Formula, Space group, Case, Method, Remark, Result, lab value
NbFeSb, "F-43m, #216", "biaxial ε_∥ = -3%, (001) plane", LDA, -, calculated smallest direct gap 1.156 eV, -
Ge3N4, P31c, +3.6% biaxial strain in the (11-20) plane, r2SCAN, -, lattice constant a 8.389 Å; lattice constant c 6.154 Å; density 5.007 g/cm³; mean distance to the nearest neighbour 1.852 Å; shortest distance from N to its first shell of neighbours 1.839 Å; longest distance from N to its first shell of neighbours 1.888 Å, "unstrained Ge3N4 (α, P31c): a = 8.196, c = 5.93 Å, density 5.25 g/cm³"
AuAgBr6, "R-3, #148", -, WC, doubtful: it relaxed to a cell whose proportions differ from the given one's by over 8%, lowest optical phonon at the zone centre (negative if imaginary) 15.18 cm⁻¹, -
TiVGe, "I4/mmm, #139", -, r2SCAN, without LO-TO splitting, highest zone-center phonon frequency 322 cm⁻¹, -
ordered In0.4Ga0.2Al0.4As, "I-4m2, #119", using the In2GaAl2P5 cell parameters, r2SCAN+D3(BJ)-ATM, -, mean electronic relative permittivity 9.454; long-wavelength refractive index (mean over directions) 3.075, -
CaZnTe2, "P-31m, #162", -, LDA, doubtful: the cell and its end members may not have kept one structure, energy of mixing from CaTe and ZnTe in the P63/mmc structure 98.72 meV/atom, -
SrMgTe2, "R-3m, #166", -, PBEsol, -, hole mass (harmonic mean over directions) 0.290 m_e; shear modulus (Hill average) 23.22 GPa; Young's modulus (Hill average) 58.86 GPa; elastic constant C11 69.67 GPa; elastic constant C12 26.77 GPa, -
InGa5Te3Se3, Cm, -, r2SCAN+D3(BJ), -, volume 29 Å³ per atom, -
Al4PAs3, P3m1, -, r2SCAN, -, volume 22 Å³ per atom, -
CaPtN, "P42/mmc, #131", "biaxial ε_∥ = +4.5%, (110) plane", optB88-vdW, -, "density of states within about 0.2 eV of the Fermi level 0.309 states/eV per atom; energy relative to the unstrained cell 20.63 meV/atom; mean in-plane stress, positive in tension 4.148 GPa", -
Ca2Nb2O7, C2/m, -, LDA, -, formation energy -3.3 eV per atom, Ca2Nb2O7 (P21): formation enthalpy -3346 kJ/mol (298.15 K)
ordered CdBeS1.5Se0.5, "Amm2, #38", -, PBEsol, -, volume 20 Å³ per atom, -
Ag2Ru5, I4/mmm, on the lattice of Ag2Cu5, HSE06, -, calculated band gap 0.0 eV, -
AlGa3S4Te2, Cm, -, r2SCAN, doubtful, mean electron effective mass 0.42 electron masses, -
Ag2TiInO4, C2/m, -, MACE-MPA-0 (machine-learned potential), not the ground state, shear modulus (Hill average) 26.07 GPa; Young's modulus (Hill average) 72.03 GPa; highest zone-centre vibration of the computed cell 582.7 cm⁻¹; Poisson's ratio (Hill average) 0.382; longitudinal speed of sound in a polycrystal 4.559 km/s; transverse speed of sound in a polycrystal 1.994 km/s, -
BaSr2Tl3S3Cl3, "Cm, #8", "biaxial ε_∥ = -2%, (001) plane", PBEsol, -, "energy relative to the unstrained cell 3.777 meV/atom; mean in-plane stress, positive in tension -0.990 GPa", -
Ba2SrH3O3Br3, "R3, #146", +1% [11-20] uniaxial strain, DD-r2SCANH, -, calculated band gap 7.1 eV, -
MnCoIrSn, "Pmmm, #47", -, MACE-MPA-0 (machine-learned potential), without LO-TO splitting, highest zone-center phonon frequency 234 cm⁻¹, -
Hf4PtAg, "P4/mmm, #123", -, MACE-MPA-0 (machine-learned potential), -, shear modulus (Hill average) 54.01 GPa; Young's modulus (Hill average) 143.5 GPa; elastic constant C11 223.3 GPa; elastic constant C12 92.83 GPa; elastic constant C13 124.0 GPa; elastic constant C33 146.6 GPa, -
Sr2AuSb, "Fm-3m, #225", -, PBEsol, -, volume 29 Å³ per atom, -
SrY2F8, "C2/m, #12", -, HSE06, -, calculated smallest direct gap 9.466 eV, -
SrF2, Pnma, -, PET-OMAD-S (machine-learned potential), -, volume 14 Å³ per atom, SrF2 (Fm-3m): volume 16.26 Å³/atom (diffraction)
SrPtWO6, "P312, #149", -, mBJ, doubtful, mean electron effective mass 3.25 electron masses, -
H4NF, P63mc, at 9 GPa, PBEsol, -, volume 8 Å³ per atom, H4NF (P63mc) at ambient pressure: volume 10.17 Å³/atom (diffraction)